Computed values

formula  symmetry  case  method  theoretical smallest direct gap [eV]  expt.
rock-salt SrO  Fm-3m  pressure: 12 GPa  GW (G₀W₀@PBE)  4.873  SrO (NaCl type, Fm-3m) at ambient pressure: smallest direct gap = 5.79 eV (single crystal, 2 K, direct gap at X point)
BN  F-43m  pressure: 8 GPa  DFT (PBE)  8.951  BN (hexagonal (layered), P63/mmc): smallest direct gap = 6.42 eV (film, 300 K, photocurrent excitation spectroscopy)
ordered Ge0.25Si0.75  P-4m2  -  HSE06 hybrid DFT  1.513  -
rock-salt PbSe  Fm-3m  -  GW (G₀W₀@LDA)  0.311  smallest direct gap = 0.29 eV (rocksalt, 300 K)
rock-salt MgS  Fm-3m  -3% uniaxial strain along [110]  GW (G₀W₀@PBEsol)  5.126  -
rock-salt CsF  -  -  DFT-LDA  5.950  -
Ba2AlTaO6  Fm-3m  -  HSE06@PBE  5.459  -
Zn2SiO4  Fd-3m  -  RPBE  2.365  Zn2SiO4 (willemite, R-3): band gap = 5.4 eV
InP  -  biaxially strained by -0.75% in the (111) plane  HSE06@PBE  1.381  unstrained InP (F-43m): band gap = 1.35 eV (300 K)
Tl2NaRhF6  Fm-3m  -  HSE06 hybrid DFT  3.976  -
SrAlGeH  P3m1  +2% biaxial strain in the (0001) plane  DFT (PBEsol)  1.091  -
SbPS4  I-4  -  AM05  0.948  -